First-principles data

- tetragonal NaO2Tl in I41/amd, tetragonal: r²SCAN calculated least direct gap 1.82 eV
- orthorhombic Cs2CuO2 in Ibam, orthorhombic: r²SCAN volume 23 Å³ per atom [experiment: Cs2CuO2 (I4/mmm): volume = 23.03 Å³/atom (diffraction)]
- tetragonal Cl2CsF2In in P4/mmm, tetragonal: HSE06 net magnetic moment 0.0 μB per atom
- Mo3S3Br in R-3: r²SCAN net magnetic moment 0.0 μB per atom
- AgCr2Se3Br in R-3m: PBE density 5.47 g/cm³, energy above competing phases 59 meV/atom, cohesive energy 3.30 eV/atom, states at Fermi level 0.06 per eV per atom
- monoclinic C4N4Na6 in C2/m, monoclinic: HSE06 calculated band gap 4.7 eV
- orthorhombic Cl6NiRe in Fdd2, orthorhombic: r²SCAN+rVV10 formation energy -1.0 eV per atom
- KTi4CO4 in R-3m, no spin: r²SCAN volume 11 Å³ per atom
- Pb2YbF6 in P-62m: r²SCAN calculated band gap 0.0 eV
- tetragonal Cl7CsFeW in P42/mmc, tetragonal: r²SCAN+rVV10 spin polarisation of a current along its best direction 0.0 %, largest altermagnetic splitting 0.00 eV, mean altermagnetic splitting 0.000 eV, lead of the best altermagnetic order over the best other -3.0 meV per magnetic atom
- tetragonal lithium tetrahydridoberyllate in I-42d, tetragonal: r²SCAN net magnetic moment 0.0 μB per atom
- rhombohedral Ni2S6Zr3 in R3, rhombohedral: DD-r²SCANH with spin-orbit coupling calculated band gap 0.5 eV
- hexagonal cesium trichlorovanadate(II) in P63/mmc, hexagonal: r²SCAN density 3.48 g/cm³, energy above competing phases -68 meV/atom, cohesive energy 3.88 eV/atom
- cubic Li3NbS4 in I-43m, cubic: PBE density 2.58 g/cm³, energy above competing phases 137 meV/atom, cohesive energy 4.06 eV/atom [experiment: Li3NbS4 (rock salt): density = 2.92 g/cm³ (powder, mechanochemically prepared, may contain amorphous phase, gas pycnometry)]
- AgNiF3 in P63/mmc: PBE formation energy -1.3 eV per atom
- cubic AuBiCa2 in Fm-3m, cubic: r²SCAN density 7.42 g/cm³, cohesive energy 3.40 eV/atom, states at Fermi level 0.00 per eV per atom
- monoclinic KO4SmZr in Pc, monoclinic: r²SCAN+rVV10 shear modulus 30 GPa, Young's modulus 79 GPa
- hexagonal Al5Ca2Sr2 in P63/mmc, hexagonal: r²SCAN density 2.65 g/cm³, energy above competing phases -4 meV/atom, cohesive energy 3.16 eV/atom, states at Fermi level 0.51 per eV per atom
- tetragonal F6MgMnRb2 in P4/mmm, tetragonal: r²SCAN+U bulk modulus 73 GPa
- trigonal Li3Ni2Sb3Y2 in P3m1, trigonal: r²SCAN net magnetic moment 0.0 μB per atom
- rhombohedral H3K2S3Tl in R3, rhombohedral: r²SCAN net magnetic moment 0.0 μB per atom
- orthorhombic lutetium(III) phosphate in Cmcm, orthorhombic: PBE net magnetic moment 0.0 μB per atom
- monoclinic copper germanium sulphide in Cc, monoclinic: PBE volume 19 Å³ per atom
- orthorhombic BiHf2NaO6 in Pmc21, orthorhombic: r²SCAN electronic permittivity by r2SCAN 4.76